First-principles data

When anti-Ruddlesden–Popper Ca4As2O [I4/mmm] is calculated with HSE06 hybrid DFT, the atomic volume is 22.8 Å³/atom.
We ran MVS on Ag3Cd2AsO6 [C2/m] (+3.6% shear strain between [010] and [100]) and found that its computed lowest direct bandgap is 0.669 eV.
We ran DFT (PBEsol) on TaW5Mo4 [P4/mmm, #123] (-1.5% (001) biaxial strain) and found that its atomic volume is 15.4 Å³/atom.
When Mo2Ga2C [P6_3/mmc, #194] (under uniaxial strain of -0.8% in the [0001] direction) is calculated with r2SCAN meta-GGA, the computed energy band gap is 0.00 eV. When unstrained Mo2Ga2C (P63/mmc) is measured, the band gap is 0 eV (metallic, no gap).
We ran PET-OMat-S (machine-learned potential) on UVC2 [Pnma] and found that its atomic volume is 11.9 Å³/atom.
When AlBiS [Cmc2_1, #36] is calculated with r2SCAN meta-GGA, the atomic volume is 27.6 Å³/atom.
We ran MACE-MPA-0 (machine-learned potential) on MnFe2PtNi4 [P4/mmm, #123] and found that its Hill shear modulus is 85.89 GPa, its VRH Young's modulus is 222.9 GPa, its elastic modulus C11 is 243.0 GPa, its elastic modulus C12 is 144.8 GPa, its elastic modulus C13 is 151.7 GPa and its elastic modulus C33 is 271.3 GPa.
When Rb2SrSn2Se4 [C2/m] (on the lattice of Rb2SrSn2S4) is calculated with HSE06 hybrid DFT, the computed lowest direct bandgap is 1.173 eV.
We ran PET-OMat-S (machine-learned potential) on YZrFe2CGe2 [Cm] and found that its lowest q = 0 optical phonon frequency ν_opt (minus sign if imaginary) is 114.5 cm-1.
When PbTe [P63/mmc] (started as NiAs type) is calculated with DFT (PBEsol), the elastic modulus C44 is 38.35 GPa, the isotropic Poisson ratio (VRH) is 0.294, the longitudinal sound velocity vl (polycrystalline) is 2.917 km s⁻¹, the transverse acoustic velocity vT in polycrystalline form is 1.575 km s⁻¹ and the Debye temperature from elastic constants is 161.6 K. Experiment gives PbTe (Fm-3m) a Poisson's ratio of 0.28 (300 K, from measured sound speeds, ultrasonic pulse-echo) and a transverse speed of sound of 1559 m/s, or 1.559 km/s. Experiment gives PbTe (NaCl type, Fm-3m) a longitudinal speed of sound of 2.9 km/s. Experiment gives PbTe (cubic, Fm-3m) a Debye temperature of 125 K (single crystal).
We ran DFT (PBEsol) on MnPd4In5 [P4/mmm] and found that its density of states within about 0.2 eV of the Fermi energy is 0.397 states/eV per atom, its near-EF spin polarization is -15.24 %, its largest local magnetic moment (spin contribution) is 3.190 Bohr magnetons, its E_MAE (easy axis > 0) is 0.025 meV/atom, its Ku is 0.231 MJ/m³ and its orbital magnetic moment of the most magnetic element is 0.024 Bohr magnetons.
We ran HSE06 hybrid DFT on Ti6NbAl5 [Cmmm, #65] and found that its atomic volume is 16.2 Å³/atom.
When Ru7Co [Fm-3m, #225] (+0.8% (001) biaxial strain) is calculated with PET-OMat-S (machine-learned potential), the elastic strain energy is 2.189 meV/atom and the average in-plane stress (tensile positive) is 3.236 GPa.
We ran r2SCAN meta-GGA on Cu2MnTiS4 [Fmm2, #42] and found that its computed energy band gap is 1.01 eV.
We ran HSE06 hybrid DFT on Pr2ZrO2 [I4/mmm, #139] (remark: doubtful: it relaxed to a cell whose proportions differ from the given one's by over 8%) and found that its computed energy band gap is 0.00 eV.
When Ba2OsP2 [I4/mmm, #139] is calculated with r2SCAN meta-GGA, the magnetic moment is 0.07 μB per atom.